First-principles data

Compound	Symmetry	Case	Theory	Result	measured
FeH₇LiMg	Pmn2₁	compare: mixture	GGA-PBEsol	PBEsol equilibrium volume 6.73 A^3/atom; PBEsol formation enthalpy ΔHf at 0 K -0.290 eV per atom	-
zinc hydroxyfluoride	P3m1	compare: structure	GGA-PBEsol	PBEsol equilibrium volume 9.69 A^3/atom; PBEsol formation enthalpy ΔHf at 0 K -1.642 eV per atom	Zn(OH)F (Pnma): volume 9.38 Å³/atom (diffraction)
LaAuAl	Imm2	compare: elements	GGA-PBEsol	PBEsol equilibrium volume 22.75 A^3/atom; PBEsol formation enthalpy ΔHf at 0 K -0.747 eV per atom	-
bismuth copper oxytelluride	P4/nmm	compare: mixture	GGA-PBEsol	PBEsol equilibrium volume 19.01 A^3/atom; PBEsol formation enthalpy ΔHf at 0 K -0.580 eV per atom	-
Mo2GaC MAX phase	P63/mmc	compare: mixture	GGA-PBEsol	PBEsol equilibrium volume 13.01 A^3/atom; PBEsol formation enthalpy ΔHf at 0 K -0.188 eV per atom	-
Hg₂Mg	I4/mmm	compare: mixture	GGA-PBEsol	PBEsol equilibrium volume 21.11 A^3/atom; PBEsol formation enthalpy ΔHf at 0 K -0.215 eV per atom	volume 21.60 Å³/atom (diffraction), formation enthalpy -60.5 kJ/mol (298 K, Knudsen effusion mass spectrometry)
Hg4SeS3	Pm	compare: mixture	GGA-PBEsol	PBEsol equilibrium volume 24.72 A^3/atom; PBEsol formation enthalpy ΔHf at 0 K -0.142 eV per atom	-
aluminum trifluoride	Cmmm	compare: structure	GGA-PBEsol	PBEsol equilibrium volume 12.58 A^3/atom; PBEsol formation enthalpy ΔHf at 0 K -3.523 eV per atom	AlF3 (R-3c): volume 10.90 Å³/atom (diffraction); AlF3 (hexagonal, R-3c): formation enthalpy -1510.4 kJ/mol (298 K)
B₆Ta₂Zr	P6₃/mmc	compare: mixture	GGA-PBEsol	PBEsol equilibrium volume 9.33 A^3/atom; PBEsol formation enthalpy ΔHf at 0 K -0.849 eV per atom	-
LaLiO₂	P2₁/c	compare: mixture	GGA-PBEsol	PBEsol equilibrium volume 12.80 A^3/atom; PBEsol formation enthalpy ΔHf at 0 K -2.862 eV per atom	-
V2Ni3Si	R-3m	compare: mixture	GGA-PBEsol	PBEsol equilibrium volume 11.45 A^3/atom; PBEsol formation enthalpy ΔHf at 0 K -0.410 eV per atom; largest magnetic moment on any atom in GGA-PBEsol 0.77 μB	-
MgNa₆S₄	P6₃mc	compare: mixture	GGA-PBEsol	PBEsol equilibrium volume 21.99 A^3/atom; PBEsol formation enthalpy ΔHf at 0 K -1.154 eV per atom	-